Calculated properties

* tetragonal BeCdSi2P4 [I-4], at 16 GPa: PBE lowest optical phonon at the zone centre (negative if imaginary) 76.88 cm⁻¹
* hexagonal Sr3Co11B4 [P6/mmm]: PBE lattice constant a 5.265 Å, lattice constant c 9.470 Å
* orthorhombic ZrMo3Fe3Ge6 [Cmm2], +3.6% shear strain between [010] and [100]: rev-vdW-DF2 (remark: not the ground state) density of states within about 0.4 eV of the Fermi level 0.677 states/eV per atom, spin polarisation near the Fermi level -22.19 %, largest spin moment on one atom 2.152 μB
* epsilon-titanium(II) hydride [I4/mmm]: revPBE (remark: doubtful: it includes the strain energy of another functional's geometry) formation energy -0.4 eV per atom [observed: formation enthalpy -144 kJ/mol, or -0.499 eV per atom (the most negative of five values that differ by 15%)]
* monoclinic ZrGeSi2O8 [C2/m], at 4 GPa: MS2 mean electron effective mass 0.96 electron masses
* monoclinic CdHg5S6 [Pm]: Stillinger-Weber (force field) volume 25 Å³ per atom
* B1 indium monoarsenide: PBE+D3(BJ) density of states within about 0.2 eV of the Fermi level 0.604 states/eV per atom, mean Fermi velocity 8.078 10⁵ m/s
* monoclinic PdPtGeSi [Pm], +2% biaxial strain in the (001) plane: PBE computed band gap 0.0 eV